Hafnium at the tungsten position (Hf_W) in N2 Ta1 W1 [No. 25] (biaxial ε_∥ = +1% in (010) ∥ {11-20}_hex of the parent lattice, 12.5% Hf-doped) was studied in DFT-PBE, where its lattice constant a equals 2.912 Å, its lattice constant b equals 2.922 Å, its lattice constant c equals 5.091 Å, its mean distance from the doped site to its 6 nearest neighbours equals 2.262 Å and its change in volume per atom equals 0.520 %.

beta-cobalt(111) (16.0 Å thick) was studied in DFT-PBE, where its density of states within about 0.2 eV of the Fermi level equals 0.992 states/eV per atom, its spin polarisation near the Fermi level equals -68.80 % and its largest spin moment on one atom equals 1.755 μB.

Within DFT-PBEsol, the (100) surface of PdAuSn8 [C222] (13.2 Å film) (remark: doubtful: it includes the strain energy of another functional's geometry) is found to have a surface energy of 0.76 J/m².

Within B3LYP, Br substituting for Se in MoSeTe [P-6m2] (1 in 8) (remark: doubtful) is found to have a net spin moment of the cell of 1 μB.

Within PET-OMat-S (machine-learned potential), the (100) surface of rutile CrO2 [P42/mnm] (6.6 Å film) is found to have a surface energy of 1.23 J/m².

A neutral vacancy on the carbon sublattice (V_C) (next to 3 Nb and 3 Ta) in C1 Nb1 Ta1 [No. 10] (24-atom supercell) was studied in DFT-PBE, where its mean outward shift of the defect site's first shell of neighbours equals 0.039 Å and its largest shift of a host atom equals 0.109 Å.

Within DFT-PBE, a neutral vacancy on the lead sublattice (V_Pb) in ordered PbZr0.5Ti0.5O3 [No. 38] (30-atom supercell) is found to have a calculated widest gap near the Fermi level of 1.485 eV and a calculated gap between filled and empty levels of 0.882 eV.

Within DFT-PBE, a (110) surface slab of cesium chloride (CsCl) (around 14 angstroms thick, outermost chlorine swapped out for bromine) is found to have an ionization energy of 5.16 eV.

Within DFT-PBEsol, beta-gallium oxide(100) [No. 12] (11.9 Å thick) is found to have an electron affinity of 4.88 eV. As measured, it has an electron affinity of 4 eV (single crystal, (100) face, photoemission spectroscopy).

Within SevenNet-l3i5 (machine-learned potential), cadmium germanium nitride (CdGeN2) [No. 160] is found to have a bulk modulus of 127 GPa.

As2 Ba1 Zn2(010) [No. 62] (4.2 Å thick) was studied in revPBE+D3(BJ), where its electron affinity equals 2.73 eV.

Within PBE+D3(BJ), sulfur (S) [No. 55] is found to have a density of states within about 0.4 eV of the Fermi level of 0.434 states/eV per atom.